DFT results

Sr$_3$Ga$_3$SiGe$_2$H$_3$ in R3; DFT-LDA (remark: doubtful: the gap is so narrow that the bands may be inverted); hole mass (harmonic mean over directions): 0.252 m_e
LiBaAs in P-6m2, under 0.5 GPa; GGA-PBEsol; hole mass (harmonic mean over directions): 0.129 m_e
ordered AlP$_{0.5}$As$_{0.5}$ in P3m1; GGA-PBE; hole mass (harmonic mean over directions): 0.324 m_e
Hg$_2$ZnS$_3$ in P3m1; r²SCAN; hole mass (harmonic mean over directions): 0.147 m_e
antifluorite Li$_2$Se, biaxially strained by +1.5% in the (001) plane; DFT-LDA; hole mass (harmonic mean over directions): 0.535 m_e; energy relative to the unstrained cell: 1.701 meV/atom; mean in-plane stress, positive in tension: 1.187 GPa
ZnTe, +2% [111] uniaxial strain; GGA-PBE; hole mass (harmonic mean over directions): 0.193 m_e [expt.: unstrained ZnTe (zincblende, F-43m): hole mass = 0.6 m_e]
rock-salt CsF in Fm-3m, at 2 GPa; TASK; hole mass (harmonic mean over directions): 2.007 m_e
3C-SiC; GGA-PBE; hole mass (harmonic mean over directions): 0.507 m_e [expt.: hole mass = 0.45 m_e (3C)]
cubic K3Bi in Fm-3m, at 1 GPa; GGA-PBEsol (remark: doubtful); hole mass (harmonic mean over directions): 0.232 m_e
stishovite (SiO2) in P42/mnm; GGA-PBEsol; hole mass (harmonic mean over directions): 1.230 m_e; shear modulus (Hill average): 209.8 GPa; Young's modulus (Hill average): 507.8 GPa; elastic constant C11: 419.8 GPa; elastic constant C12: 196.6 GPa; elastic constant C13: 186.5 GPa [expt.: shear modulus = 217 GPa (stishovite), Young's modulus = 536.2 GPa (single crystal, Hill average of measured single-crystal constants), C11 = 453 GPa (stishovite (rutile structure), 298 K), C12 = 211 GPa (stishovite (rutile structure), 298 K), C13 = 203 GPa (stishovite (rutile structure), 298 K)]
B2AsSb in P-4m2; GGA-PBEsol; hole mass (harmonic mean over directions): 0.218 m_e; shear modulus (Hill average): 102.9 GPa; Young's modulus (Hill average): 239.9 GPa; elastic constant C11: 268.2 GPa; elastic constant C12: 22.13 GPa
ordered Cs$_{0.25}$Rb$_{0.75}$F in Pm-3m; GGA-PBE (remark: doubtful); hole mass (harmonic mean over directions): 1.911 m_e